formula, space group, case, measured, theory, calculated minimum vertical band gap [eV]
rhombohedral ordered In0.5Al0.5Sb, "R3m, rhombohedral", -, -, GLLB-SC, 0.721
orthorhombic ordered Mg0.5Zn0.5O, "Pmc21, orthorhombic", "+3% uniaxial strain along [100], other dimensions held", "Mg0.5Zn0.5O (alloy, P63mc): band gap 4.5 eV (film)", HSE06, 3.708